## Ga4Al4NP7 [Cm]
PBE+D3(BJ) results
theoretical band gap E_g: 0.33 eV

## 2H-GaP, constrained to the AlP lattice
DFT-r2SCAN results
theoretical band gap E_g: 1.67 eV
experiment: GaP (P63mc): band gap 2.19 eV (nanostructure, film, 10 K, photoluminescence excitation)

## TiVMnRu [P4mm], on the lattice of TiVMnFe
DFT-PBE results
theoretical band gap E_g: 0.00 eV

## GeSi4 [Cm], -0.5% (100) biaxial strain
PBE0@PBE results
theoretical band gap E_g: 1.66 eV
experiment: Si0.8Ge0.2 (alloy, amorphous): optical gap 1.62 eV (film, hydrogenated (a-Si1-xGex:H), glow discharge)

## Mg3Al2N4 [C2/c], -0.75% (010) biaxial strain
DFT-PBEsol results
theoretical band gap E_g: 2.82 eV

## Ga4P2AsSb [I-4]
HSE06@PBE results
theoretical band gap E_g: 1.44 eV

## CsO3Cl [R3m], -0.75% (11-20) biaxial strain
PBE0@PBE results
theoretical band gap E_g: 7.83 eV

## HgZn3SeTe3 [P3m1], 3 GPa
DFT-PBEsol results
remark: doubtful: the gap is so narrow that the bands may be crossed or inverted
theoretical band gap E_g: 0.02 eV

## Ga3AlO6 [Cm], -2.25% (010) biaxial strain
GLLB-SC results
theoretical band gap E_g: 5.51 eV
experiment: Al0.5Ga1.5O3 (alloy, monoclinic beta, C2/m): band gap 5.15 eV (film, XPS energy loss onset)

## Sn3TeSe5 [P31m], constrained to the Pt3TeSe5 lattice
DFT (LDA) results
theoretical band gap E_g: 0.00 eV

## FeCoB [Fmmm], -0.8% (100) biaxial strain
DFT-PBEsol results
theoretical band gap E_g: 0.00 eV

## WNb3S8 [P-6m2], (0001) in-plane biaxial strain of +2%, no out-of-plane cell relaxation
DFT-r2SCAN results
theoretical band gap E_g: 0.00 eV

## monoclinic WO3 [P2_1/c]
LAK results
theoretical band gap E_g: 1.92 eV
experiment: band gap 2.8 eV (approximate)

## Pt4S3Se5 [P3m1]
DFT-r2SCAN results
theoretical band gap E_g: 0.00 eV

## Cd4Zn2S5Te [P3m1]
DFT-r2SCAN results
theoretical band gap E_g: 0.66 eV

## GaAlPSb [P3m1]
HSE06@PBE results
theoretical band gap E_g: 0.95 eV